Calculated properties

Within N12, Co2Ru4Ni6Cu3 (C2/m) is found to have an average DOS within approximately ±0.4 eV of the Fermi level of 1.241 states/eV per atom, a spin polarization near the Fermi level of -6.56 % and a largest local magnetic moment (spin contribution) of 0.608 μB.
Within LAK, ZrNH (P42/mmc) is found to have an average DOS within approximately ±0.4 eV of the Fermi level of 0.115 states/eV per atom.
Nb3Se4 (P63/m) was studied in HSE06 hybrid DFT, where its average DOS within approximately ±0.4 eV of the Fermi level equals 0.306 states/eV per atom.
Ti5Al6 (Cmmm) was studied in DFT (PBEsol), where its average DOS within approximately ±0.4 eV of the Fermi level equals 0.741 states/eV per atom.
Ba2SrAl2SnS9 (P-3m1) was studied in N12, where its average DOS within approximately ±0.4 eV of the Fermi level equals 0.539 states/eV per atom.
NbO2 (C2/m) was studied in vdW-DF-cx, where its average DOS within approximately ±0.4 eV of the Fermi level equals 0.289 states/eV per atom.
NbMoSe4 (P-3m1) (uniaxial [11-20] strain of -0.75%) was studied in HSE06+D3(BJ), where its average DOS within approximately ±0.4 eV of the Fermi level equals 0.293 states/eV per atom.
Within r2SCAN meta-GGA, Ge8SiC7 (P3m1) (biaxially strained by +1.6% in the (0001) plane, cell otherwise fixed) is found to have an average DOS within approximately ±0.4 eV of the Fermi level of 0.223 states/eV per atom.
Within DFT (PBEsol), ZrMoSn2S8 (C2/m) (uniaxial [100] strain of -1.2%) is found to have an average DOS within approximately ±0.4 eV of the Fermi level of 0.449 states/eV per atom, an energy difference ΔE with respect to the unstrained lattice of 0.770 meV/atom and a uniaxial stress (tension positive) of -0.788 GPa.
Co5Cu2Ti7 (P4/mmm) (same cell size and shape as Co5Cu2Al7) was studied in r2SCAN meta-GGA, where its average DOS within approximately ±0.4 eV of the Fermi level equals 1.064 states/eV per atom.
Within DFT (PBEsol), Cu2ZnGeS4 (Ama2) (biaxial ε_∥ = -0.75%, (100) plane) is found to have an average DOS within approximately ±0.4 eV of the Fermi level of 0.312 states/eV per atom, an energy difference ΔE with respect to the unstrained lattice of 0.655 meV/atom and a mean in-plane normal stress in the tension-positive convention of -0.671 GPa.
UPt4B (P6/mmm) (biaxially strained by +1.5% in the (11-20) plane, cell otherwise fixed) was studied in HSE06 hybrid DFT (remark: doubtful: the cells may be in different spin or electronic states, so their differences needn't come from the stated change), where its average DOS within approximately ±0.4 eV of the Fermi level equals 0.353 states/eV per atom, its spin polarization near the Fermi level equals 18.91 %, its largest local magnetic moment (spin contribution) equals 2.119 μB and its energy difference ΔE with respect to the unstrained lattice equals 3.672 meV/atom.
Within r2SCAN meta-GGA, hexagonal TaB2 is found to have an average DOS within approximately ±0.4 eV of the Fermi level of 0.324 states/eV per atom, a shear modulus (VRH average) of 202.8 GPa, an isotropic Young's modulus in the Voigt–Reuss–Hill (VRH) scheme of 501.2 GPa, a C11 of 622.8 GPa, a C12 of 149.7 GPa and a C13 of 213.2 GPa. In experiments on it, the shear modulus is 228 GPa (powder) and the Young's modulus is 550 GPa.
Within DFT (PBEsol), HfIrSb (P42/mmc) is found to have an average DOS within approximately ±0.4 eV of the Fermi level of 0.555 states/eV per atom and a relative energy vs. F-43m ordering of 353.8 meV/atom.
Within BEEF-vdW, MgPd4Zn2Ga (P4/mmm) is found to have an average DOS within approximately ±0.4 eV of the Fermi level of 0.316 states/eV per atom.
U3ReO12 (Im-3m) was studied in LDA+U (remark: doubtful), where its average DOS within approximately ±0.4 eV of the Fermi level equals 0.317 states/eV per atom and its spin polarization near the Fermi level equals 54.87 %.
Within r2SCAN meta-GGA, Ca3Zn2Ga (P-3m1) (biaxial ε_∥ = +0.5%, (10-10) plane) is found to have an average DOS within approximately ±0.4 eV of the Fermi level of 0.535 states/eV per atom, an energy difference ΔE with respect to the unstrained lattice of 0.156 meV/atom and a mean in-plane normal stress in the tension-positive convention of 0.393 GPa.
Ta3HfO8 (Cmmm) was studied in HSE06 hybrid DFT (remark: doubtful: the cells may differ in a second way, such as a distortion that only some of them made, so their differences needn't come from the stated change), where its average DOS within approximately ±0.4 eV of the Fermi level equals 0.613 states/eV per atom.
Within DFT (PBEsol), CuCr2S4 (I41/amd) (-2% biaxial strain in the (001) plane) is found to have an average DOS within approximately ±0.4 eV of the Fermi level of 0.429 states/eV per atom, a spin polarization near the Fermi level of 78.83 %, a largest local magnetic moment (spin contribution) of 2.600 μB, an energy difference ΔE with respect to the unstrained lattice of 6.893 meV/atom and a mean in-plane normal stress in the tension-positive convention of -3.304 GPa.
DyCuPb (F-43m) was studied in BEEF-vdW, where its average DOS within approximately ±0.4 eV of the Fermi level equals 1.733 states/eV per atom, its spin polarization near the Fermi level equals -81.33 % and its largest local magnetic moment (spin contribution) equals 4.574 μB.
Ir3Rh3Pt2Al8 (Fmm2) (Fmm2-type order, 43% pairs of dissimilar atoms) was studied in r2SCAN+SOC, where its average DOS within approximately ±0.4 eV of the Fermi level equals 0.262 states/eV per atom.
Ca8Zn6CdSn (Cmmm) was studied in optPBE-vdW, where its average DOS within approximately ±0.4 eV of the Fermi level equals 0.602 states/eV per atom.
LaCuSb2O7Cl (P4/mmm) (P = 12 GPa) was studied in MS0 (remark: doubtful: the run may have ended in a false, metastable or unconverged electronic or spin state), where its average DOS within approximately ±0.4 eV of the Fermi level equals 0.197 states/eV per atom and its largest local magnetic moment (spin contribution) equals 0.000 μB.
Pt12AlSi3 (P4/mmm) was studied in DFT (PBEsol), where its average DOS within approximately ±0.4 eV of the Fermi level equals 0.387 states/eV per atom.
Within DFT (PBEsol), Y3Ga3Zn2N2 (R-3m) (on the lattice of Y3Sc3Zn2N2) is found to have an average DOS within approximately ±0.4 eV of the Fermi level of 0.575 states/eV per atom.
Within HSE06 hybrid DFT, Nb6Au7 (R-3m) is found to have an average DOS within approximately ±0.4 eV of the Fermi level of 0.813 states/eV per atom.
Within SOGGA11, Ir2Co8Ni (C2/m) is found to have an average DOS within approximately ±0.4 eV of the Fermi level of 1.492 states/eV per atom, a spin polarization near the Fermi level of -30.34 % and a largest local magnetic moment (spin contribution) of 1.617 μB.
Within HSE06 hybrid DFT, CuMoSe4 (P-1) is found to have an average DOS within approximately ±0.4 eV of the Fermi level of 0.381 states/eV per atom.
paramontroseite VO2 (Pnma) was studied in DFT-LDA, where its average DOS within approximately ±0.4 eV of the Fermi level equals 0.609 states/eV per atom, its spin polarization near the Fermi level equals 64.88 % and its largest local magnetic moment (spin contribution) equals 0.980 μB.
Within DFT (PBEsol), Fe9Al2Ga (C2/m) (C2/m-ordered) is found to have an average DOS within approximately ±0.4 eV of the Fermi level of 1.029 states/eV per atom, a spin polarization near the Fermi level of -20.41 %, a largest local magnetic moment (spin contribution) of 2.378 μB and a relative energy vs. Immm ordering of 0.063 meV/atom.
Ba2CuNi3P8 (P-4m2) (-1.2% uniaxial strain along [110]) was studied in r2SCAN meta-GGA, where its average DOS within approximately ±0.4 eV of the Fermi level equals 0.313 states/eV per atom, its energy difference ΔE with respect to the unstrained lattice equals 0.974 meV/atom and its uniaxial stress (tension positive) equals -1.449 GPa.
Within r2SCAN+D3(BJ), VSn2TaTe7Se (Pm) (P = 4 GPa) is found to have an average DOS within approximately ±0.4 eV of the Fermi level of 0.456 states/eV per atom.